With SOGGA, we obtain for Cd2 O8 S1 Te1 (#115) a calculated direct band gap of 2.027 eV. With EV93, we obtain for CS2 (Pbcn) (at 0.5 GPa) a direction-averaged hole mass m_h (harmonic mean) of 1.358 m₀. Calculations on AgCdAlTe3 (Cm) (-0.8% biaxial strain in the (001) plane) with r²SCAN yield a total energy per atom referenced to zero strain of 0.801 meV atom⁻¹ and a mean in-plane stress σ_∥ (positive = tensile) of -0.468 GPa. Calculations on Al2 S1 Se2 (#9) (-1% uniaxial strain along [001]) with DD-RSH-CAM yield a calculated band gap of 4.19 eV. Calculations on Cu1 Hf1 In1 (#189) (+1% biaxial strain in the (0001) plane) with WC yield a near-Fermi-level density of states (DOS, window half-width ≈ 0.2 eV) of 0.375 states/eV per atom. With TASK, we obtain for B1 ZnO (-0.5% uniaxial strain along [111]) a calculated band gap of 2.40 eV. Experiment gives unstrained ZnO (phase not stated) a band gap of 3.35 eV (bulk, listed as optical band gap). With evGW0@r2SCAN, we obtain for CaAl2S4 (I422) (+1.6% uniaxial strain along [100], other dimensions held) (remark: doubtful: the step to a band edge, which was taken from another method's bands, may not hold here) a calculated band gap of 5.55 eV. Measurements on CaAl2S4 (Fddd) find an optical gap of 4.83 eV (at 13 K, by optical absorption, on a single crystal). With PBEsol, we obtain for Co2 Fe5 Pd1 (#119) (+1% biaxial strain in the (001) plane) a strain along the (001) plane normal of -1.494 %. Calculations on Cl4 Ge2 H2 (#14) (on the lattice of Si2H2Cl4) with HISS+SOC yield a calculated band gap of 6.01 eV. Calculations on Cu1 Se1 Tl1 (#194) with PBEsol yield a unit-cell parameter a of 4.105 Å, a c-axis length of 9.348 Å, a density ρ of 8.445 g/cc and a mean nearest-neighbor separation of 2.689 Å. Calculations on Ag1 Mg6 Ni2 (#164) with PBEsol+DMFT yield a calculated band gap of 0.00 eV. Calculations on Sn4Ge2S3Te3 (P2/m) (at 4.5 GPa) with HSE06 yield a calculated band gap of 0.00 eV. With HSE06+D3, we obtain for C4H12As10S8 (P-1) (at 2 GPa) a calculated band gap of 1.84 eV. Calculations on Rb2MgIBr3 (Immm) (at 1.5 GPa) with PBEsol yield a V/N of 34.1 A^3/atom. With r²SCAN, we obtain for Cs2 Cu2 Te4 Zr1 (#21) (-1.5% biaxial strain in the (001) plane) a V/N of 33.5 A^3/atom. With N12, we obtain for Ca1 Mn2 Sb2 (#164) (remark: not the ground state) a near-Fermi-level density of states (DOS, window half-width ≈ 0.2 eV) of 0.829 states/eV per atom, a spin polarisation in the vicinity of the Fermi level of -1.59 % and a maximum site-projected spin moment of 2.391 Bohr magnetons. As measured, it has an ordered moment of 2.8 μB (trigonal CaAl2Si2-type, for Mn, neutron diffraction). Calculations on Al2 Fe2 Pd1 Rh1 Ti2 (#115) with HSE06 (remark: doubtful: it includes the strain energy of another functional's geometry) yield a ΔE_f of -0.61 eV per atom. With HLE16, we obtain for Cu4Zn2SiGeS4Te4 (Amm2) a calculated band gap of 0.25 eV. Calculations on Mg1 P2 Tl2 (#194) with r²SCAN yield a near-Fermi-level density of states (DOS, window half-width ≈ 0.2 eV) of 0.162 states/eV per atom, a polycrystalline shear modulus in the Voigt-Reuss-Hill approximation of 23.73 GPa, a Hill Young's modulus E_H of 61.67 GPa, a C11 of 91.29 GPa, a C12 of 32.08 GPa and a C13 of 26.45 GPa. With PBEsol+DMFT, we obtain for Mn3 Pd4 (#12) (remark: not the ground state) a maximum dynamically screened moment of a d shell in the paramagnetic state of 3.994 Bohr magnetons and a largest instantaneous d-shell moment m_inst of 4.077 Bohr magnetons. With HISS, we obtain for Cl5 Ni1 Tl2 (#107) a calculated band gap of 1.91 eV. With PET-OMAD-S+D3(BJ) (machine-learned potential), we obtain for C6H4F4Br2P2 (P-1) (at 4.5 GPa) a V/N of 11.9 A^3/atom. Calculations on Co5 Fe2 Ni5 (#12) (+1% biaxial strain in the (010) plane, other dimensions held) with HSE06 yield a near-Fermi-level density of states (DOS, window half-width ≈ 0.4 eV) of 0.285 states/eV per atom, a spin polarisation in the vicinity of the Fermi level of -27.42 % and a maximum site-projected spin moment of 3.354 Bohr magnetons. With PBEsol+SOC, we obtain for hcp Co (P63/mmc) (spins up-down-up-down) a near-Fermi-level density of states (DOS, window half-width ≈ 0.4 eV) of 2.596 states/eV per atom, a maximum site-projected spin moment of 0.000 Bohr magnetons and an energy referenced to the solution from a parallel initial spin alignment of 189.0 meV per Co atom. Experimentally, Co (P63/mmc) has an ordered moment of 1.71 μB (powder, for Co).